DFT results

HISS run on Fe4IrNiGe2 in P-4m2 finished: density of states N(E) averaged over approximately EF ± 0.2 eV = 0.242 states/eV per atom, spin polarisation near the Fermi level = 32.13 %, highest spin magnetic moment among all atomic sites = 3.243 μ_B
hybrid DFT (HSE06) run on CoPt3 in Pm-3m finished: density of states N(E) averaged over approximately EF ± 0.2 eV = 0.443 states/eV per atom, spin polarisation near the Fermi level = 11.97 %, highest spin magnetic moment among all atomic sites = 2.421 μ_B; vs experimental value: ordered moment = 1.64 μB (Cu3Au type, for Co, atomically ordered)
r2SCAN+rVV10 run on TiCoAgAl in I-4m2, #119 finished: density of states N(E) averaged over approximately EF ± 0.2 eV = 0.843 states/eV per atom, average Fermi velocity = 2.467 10⁵ m/s
vdW-DF3-opt2 run on W3Co2Al3 in P-62m, #189 finished: density of states N(E) averaged over approximately EF ± 0.2 eV = 0.665 states/eV per atom
DFT-PBEsol run on PdGe3 in Pmmn, #59 (remark: doubtful) finished: density of states N(E) averaged over approximately EF ± 0.2 eV = 0.380 states/eV per atom
revTPSS run on La2Co4GeSb3 in P-4m2, #115 finished: density of states N(E) averaged over approximately EF ± 0.2 eV = 0.715 states/eV per atom, spin polarisation near the Fermi level = -5.84 %, highest spin magnetic moment among all atomic sites = 0.904 μ_B
DFT (LDA) run on Ta4FeCu3 in P4/mmm, #123 finished: density of states N(E) averaged over approximately EF ± 0.2 eV = 1.046 states/eV per atom
DFT (LDA) run on Nb3Cr2Mo3 in Immm, #71 finished: density of states N(E) averaged over approximately EF ± 0.2 eV = 0.588 states/eV per atom
DFT (r2SCAN) run on CuAgCdPbSe2Te2 in P1, #1 finished: density of states N(E) averaged over approximately EF ± 0.2 eV = 0.208 states/eV per atom
DFT-PBEsol run on Ti3TaIn2C2 in P3m1, #156 finished: density of states N(E) averaged over approximately EF ± 0.2 eV = 0.362 states/eV per atom, Voigt–Reuss–Hill shear modulus = 106.5 GPa, Hill Young's modulus EH = 259.2 GPa, elastic stiffness constant C11 = 306.9 GPa, elastic stiffness constant C12 = 75.32 GPa, elastic stiffness constant C13 = 85.01 GPa
r2SCAN+SOC run on Ti4Ga3Al in Pmm2, on the lattice of Zr4Ga3Al finished: density of states N(E) averaged over approximately EF ± 0.2 eV = 0.888 states/eV per atom
hybrid DFT (HSE06) run on Ru4NiGe5 in C2/m, #12 finished: density of states N(E) averaged over approximately EF ± 0.2 eV = 0.356 states/eV per atom
r2SCAN+D3(BJ) run on Sn3TeS3Se2 in P3m1, #156 finished: density of states N(E) averaged over approximately EF ± 0.2 eV = 0.137 states/eV per atom
WC run on PtPd2Tl in P4/mmm, #123 finished: density of states N(E) averaged over approximately EF ± 0.2 eV = 0.909 states/eV per atom, average Fermi velocity = 3.247 10⁵ m/s
WC run on Y3Co2Zn in P4/mmm finished: density of states N(E) averaged over approximately EF ± 0.2 eV = 0.633 states/eV per atom, spin polarisation near the Fermi level = 0.86 %, highest spin magnetic moment among all atomic sites = 0.529 μ_B
MS-PBEl run on BaPbMnZn2As2O2 in I4mm finished: density of states N(E) averaged over approximately EF ± 0.2 eV = 0.087 states/eV per atom, spin polarisation near the Fermi level = 15.53 %, highest spin magnetic moment among all atomic sites = 4.349 μ_B
HISS run on TmMg3 in Pm-3m, #221 (remark: doubtful: the run may have ended in a false, metastable or unconverged electronic or spin state) finished: density of states N(E) averaged over approximately EF ± 0.2 eV = 2.079 states/eV per atom, spin polarisation near the Fermi level = -72.57 %, highest spin magnetic moment among all atomic sites = 1.349 μ_B
hybrid DFT (HSE06) run on Fe3Co3Ni in I4mm, #107, +2.4% biaxial strain in (110), no Poisson relaxation finished: density of states N(E) averaged over approximately EF ± 0.2 eV = 0.451 states/eV per atom, spin polarisation near the Fermi level = -58.88 %, highest spin magnetic moment among all atomic sites = 3.196 μ_B
r2SCAN-L run on MnAl2Si in P63/mmc, #194 finished: density of states N(E) averaged over approximately EF ± 0.2 eV = 0.453 states/eV per atom
DFT (r2SCAN) run on CaPtN in P42/mmc, #131, in the unit cell of BaPtN finished: density of states N(E) averaged over approximately EF ± 0.2 eV = 0.301 states/eV per atom, Voigt–Reuss–Hill shear modulus = 19.94 GPa, Hill Young's modulus EH = 52.90 GPa, elastic stiffness constant C11 = 183.9 GPa, elastic stiffness constant C12 = 62.48 GPa, elastic stiffness constant C13 = 2.51 GPa
DFT (r2SCAN) run on Ta2NbN3 in P-6, -0.75% biaxial strain in the (0001) plane finished: density of states N(E) averaged over approximately EF ± 0.2 eV = 0.093 states/eV per atom, strain energy = 2.904 meV/atom, avg. in-plane stress (+ = tension) = -5.220 GPa
DFT-PBEsol run on CoPt6In in P4/mmm, #123, (001)-plane biaxial strain: +1% (remark: not the ground state) finished: density of states N(E) averaged over approximately EF ± 0.2 eV = 1.186 states/eV per atom, spin polarisation near the Fermi level = -24.90 %, highest spin magnetic moment among all atomic sites = 2.073 μ_B, orbital moment of the most magnetic element = 0.026 μ_B, strain energy = 2.492 meV/atom, avg. in-plane stress (+ = tension) = 2.408 GPa
LDA+SOC run on MnCuCoAl in F-43m, #216 finished: density of states N(E) averaged over approximately EF ± 0.2 eV = 0.769 states/eV per atom, highest spin magnetic moment among all atomic sites = 2.984 μ_B, magnitude of the largest atomic orbital magnetic moment = 0.040 μ_B
hybrid DFT (HSE06) run on CaZn in Pm-3m finished: density of states N(E) averaged over approximately EF ± 0.2 eV = 0.475 states/eV per atom, average Fermi velocity = 9.622 10⁵ m/s
optPBE-vdW run on Ni2Co3In3 in P-62m, #189, in the unit cell of Pd2Co3In3 finished: density of states N(E) averaged over approximately EF ± 0.2 eV = 1.177 states/eV per atom, spin polarisation near the Fermi level = -63.76 %, highest spin magnetic moment among all atomic sites = 1.471 μ_B
DFT (r2SCAN) run on FeIrPt6 in I4/mmm, #139, (001)-plane biaxial strain: +2% finished: density of states N(E) averaged over approximately EF ± 0.2 eV = 0.784 states/eV per atom, spin polarisation near the Fermi level = 11.47 %, highest spin magnetic moment among all atomic sites = 3.509 μ_B, strain energy = 12.89 meV/atom, avg. in-plane stress (+ = tension) = 6.553 GPa
DFT (r2SCAN) run on TiCu2Al5 in I4/mmm, #139 finished: density of states N(E) averaged over approximately EF ± 0.2 eV = 0.334 states/eV per atom, Voigt–Reuss–Hill shear modulus = 73.72 GPa, Hill Young's modulus EH = 184.7 GPa, elastic stiffness constant C11 = 224.2 GPa, elastic stiffness constant C12 = 49.42 GPa, elastic stiffness constant C13 = 100.9 GPa
DFT (r2SCAN) run on Mn3Fe3PtCo in P4mm, +1.5% biaxial strain in the (001) plane finished: density of states N(E) averaged over approximately EF ± 0.2 eV = 0.923 states/eV per atom, spin polarisation near the Fermi level = 2.16 %, highest spin magnetic moment among all atomic sites = 3.082 μ_B
DFT (r2SCAN) run on HoSH in P-6m2, #187, in the unit cell of HoSeH finished: density of states N(E) averaged over approximately EF ± 0.2 eV = 1.767 states/eV per atom, average Fermi velocity = 0.451 10⁵ m/s, spin polarisation near the Fermi level = -95.54 %, highest spin magnetic moment among all atomic sites = 3.824 μ_B
hybrid DFT (HSE06) run on TiRh3 in Pm-3m, #221 finished: density of states N(E) averaged over approximately EF ± 0.2 eV = 0.546 states/eV per atom, average Fermi velocity = 6.196 10⁵ m/s
hybrid DFT (HSE06) run on ZnNi5 in Cmmm, #65 finished: density of states N(E) averaged over approximately EF ± 0.2 eV = 0.338 states/eV per atom, spin polarisation near the Fermi level = -43.19 %, highest spin magnetic moment among all atomic sites = 0.790 μ_B
HISS run on L12 Fe3Ga, [111] axis strained by +1.5%, remaining dimensions unchanged (remark: doubtful: the cells may be in different spin or electronic states, so their differences needn't come from the stated change) finished: density of states N(E) averaged over approximately EF ± 0.2 eV = 0.363 states/eV per atom, spin polarisation near the Fermi level = -34.70 %, highest spin magnetic moment among all atomic sites = 2.960 μ_B; vs experimental value: unstrained Fe3Ga (Fm-3m): ordered moment = 2.5 μB (for Fe)